{"formula": "trigonal S1 Se1 Zr1", "sg": "P3m1, no. 156", "case": "at 3 GPa", "xc": "rev-vdW-DF2", "calculated band-gap energy [eV]": 0.19, "observed": "S1 Se1 Zr1 (P-3m1): band gap 1.46 eV (single crystal, n-type, approximate)"}
{"formula": "GaAlInB2N5", "sg": "Cm", "case": "-0.8% biaxial strain in the (001) plane", "xc": "r2SCAN+D3(BJ)", "calculated band-gap energy [eV]": 2.32}
{"formula": "naquite (iron monosilicide)", "case": "+2% biaxial strain in the (001) plane", "xc": "HSE12", "remark": "doubtful: the k-points may have missed a band edge, or a crossing of bands", "calculated band-gap energy [eV]": 1.95, "observed": "unstrained FeSi (B20, P213): band gap 0.05 eV (at low temperature, approximate)"}
{"formula": "trigonal B3 P2 Sb1", "sg": "P3m1, no. 156", "case": "-1.5% biaxial strain in the (0001) plane", "xc": "r2SCAN", "calculated band-gap energy [eV]": 0.22}
{"formula": "orthorhombic intermetallic YRhPtPd", "sg": "Pmmm, no. 47", "case": "on the lattice of ScRhPtPd", "xc": "HSEsol+SOC", "calculated band-gap energy [eV]": 0.00}
{"formula": "orthorhombic Se4 Si3", "sg": "Pbam, no. 55", "case": "+0.8% uniaxial strain along [010]", "xc": "HSE06", "calculated band-gap energy [eV]": 0.00}
{"formula": "Mg2Si", "sg": "Fm-3m", "case": "+1.2% uniaxial strain along [001]", "xc": "r2SCANh", "calculated band-gap energy [eV]": 0.75, "observed": "unstrained Mg2Si (cubic, Fm-3m): band gap 0.77 eV"}
{"formula": "tetragonal intermetallic TiTa2Nb3", "sg": "P4/mmm, no. 123", "case": "+3% uniaxial strain along [110]", "xc": "HISS", "remark": "doubtful: it relaxed to a cell whose proportions differ from the given one's by over 8%", "calculated band-gap energy [eV]": 0.00}
{"formula": "rhombohedral O1 P1 Y1 Zn1", "sg": "R-3m, no. 166", "case": "+6.75% shear strain between [1-100] and [11-20]", "xc": "HISS", "calculated band-gap energy [eV]": 1.76}
{"formula": "rhombohedral Al4 As1 In1 P4", "sg": "R3m, no. 160", "xc": "DD-RSH-CAM+SOC", "calculated band-gap energy [eV]": 1.97}
{"formula": "V4GaC2As", "sg": "P-6m2", "xc": "HSE06", "calculated band-gap energy [eV]": 0.00}
{"formula": "InSn", "sg": "Fddd", "xc": "HISS", "calculated band-gap energy [eV]": 0.00, "observed": "InSn (phase not stated): band gap 0 eV (a metal, no gap)"}
{"formula": "SrLaRu2Sn2", "sg": "P4mm", "xc": "HSE06", "calculated band-gap energy [eV]": 0.00}
{"formula": "orthorhombic O4 P1 W1", "sg": "Amm2, no. 38", "xc": "HSE06", "calculated band-gap energy [eV]": 0.00}
{"formula": "monoclinic intermetallic Ta6Zn2GaAl3", "sg": "C2, no. 5", "xc": "HISS", "calculated band-gap energy [eV]": 0.00}
{"formula": "CrMo2Pt6Zn3", "sg": "Cmmm", "xc": "HSE06", "remark": "not the ground state", "calculated band-gap energy [eV]": 0.00}
{"formula": "tetragonal intermetallic IrCu", "sg": "I4_1/amd, no. 141", "xc": "HSE03", "calculated band-gap energy [eV]": 0.00}
{"formula": "trigonal MgHg2Zn3Te6 (magnesium mercury zinc telluride)", "sg": "P3m1, no. 156", "xc": "BLYP+U", "remark": "doubtful: the gap is so narrow that the bands may be crossed or inverted", "calculated band-gap energy [eV]": 0.03}
{"formula": "triclinic Br3 I1 Pt2", "sg": "P1, no. 1", "case": "-3% biaxial strain in the (001) plane, other dimensions held", "xc": "r2SCAN", "calculated band-gap energy [eV]": 1.40}
{"formula": "trigonal Al1 As1 Ga2 P2", "sg": "P3m1, no. 156", "case": "+2.4% biaxial strain in the (0001) plane", "xc": "HSE06", "calculated band-gap energy [eV]": 1.85}
{"formula": "rhombohedral MgHgS2 (magnesium mercury sulfide)", "sg": "R3m, no. 160", "xc": "HSE06", "calculated band-gap energy [eV]": 1.65}
{"formula": "1T-niobium(IV) selenide", "sg": "P-3m1, no. 164", "case": "+1.5% uniaxial strain along [1-100], other dimensions held", "xc": "HSE06+D3(BJ)", "calculated band-gap energy [eV]": 0.00, "observed": "unstrained NbSe2 (P63/mmc): band gap 0 eV (a metal, no gap)"}
{"formula": "tetragonal RbMgInF4 (rubidium magnesium indium fluoride)", "sg": "I4mm, no. 107", "xc": "r2SCAN", "calculated band-gap energy [eV]": 3.56}
{"formula": "monoclinic Mg2CdSe3 (magnesium cadmium selenide)", "sg": "Cc, no. 9", "xc": "HSE06", "calculated band-gap energy [eV]": 2.87}
{"formula": "rhombohedral RbK2ScCl6 (rubidium potassium scandium chloride)", "sg": "R-3, no. 148", "case": "+1% uniaxial strain along [11-20]", "xc": "HSE06", "calculated band-gap energy [eV]": 5.85}
{"formula": "triclinic Br1 Ga1 I2", "sg": "P-1, no. 2", "xc": "r2SCAN+D3(BJ)", "calculated band-gap energy [eV]": 2.41}
{"formula": "trigonal MgZn2S3 (magnesium zinc sulfide)", "sg": "P3m1, no. 156", "case": "+0.5% biaxial strain in the (0001) plane", "xc": "LDA", "calculated band-gap energy [eV]": 2.47}
{"formula": "trigonal As2 Ga5 In1 P4", "sg": "P3m1, no. 156", "xc": "SCAN", "calculated band-gap energy [eV]": 0.73}
{"formula": "Ag2Rh5", "sg": "I4/mmm", "xc": "r2SCAN", "calculated band-gap energy [eV]": 0.00}
{"formula": "Au3Si", "sg": "Pmmm", "xc": "HSE06", "calculated band-gap energy [eV]": 0.00}
{"formula": "AlPt3", "sg": "Pm-3m", "xc": "HSE06", "calculated band-gap energy [eV]": 0.00}
{"formula": "hexagonal Pd2Ge", "case": "+1% biaxial strain in the (0001) plane", "xc": "SOGGA11", "calculated band-gap energy [eV]": 0.00}